Calculated properties

SnTaNbO6 (space group Cm), -1% biaxial strain in the (001) plane | GGA-PBEsol | lowest zone-centre optic mode frequency (negative when imaginary): -56.86 cm⁻¹
ZnO (space group P42/mmc) | HSE (remark: without LO-TO splitting) | top zone-centre optical mode: 649 cm⁻¹ [measured: ZnO (P63mc): highest zone-centre phonon 551.7 cm⁻¹ (single crystal, 10 K, inelastic neutron scattering)]
Ir-Cd-Ga compound Ir2CdGa (space group No. 123) | MACE-MPA-0 (machine-learned potential) (remark: doubtful: it relaxed to a cell whose proportions differ from the given one's by over 8%) | isotropic shear modulus μ (Hill approximation): 63.48 GPa | VRH-averaged elastic modulus E: 169.0 GPa | c11: 311.4 GPa | c12: 91.11 GPa | c13: 145.8 GPa | c33: 167.0 GPa
Ge1 Mo2 Si3 (space group No. 38) | r²SCAN+rVV10 | formation enthalpy: -0.38 eV per atom
Sr4SnTe5 (space group R-3m) | MACE-MPA-0 (machine-learned potential) | V/N: 37.1 Å^3/atom
CsGeSbI6 (space group P312) | optB88-vdW (remark: doubtful: it relaxed to a cell whose proportions differ from the given one's by over 8%) | V/N: 47.7 Å^3/atom
γ-SeO2 | PET-MAD-S 1.6+D3(BJ) (machine-learned potential) (remark: without LO-TO splitting) | top zone-centre optical mode: 926 cm⁻¹
Cd3Hg2S5 (space group R3m), -3% uniaxial strain along [0001] | SevenNet-l3i5+D3(BJ) (machine-learned potential) | strain energy Es: 3.522 meV per atom | σ (uniaxial, tension positive): -1.401 GPa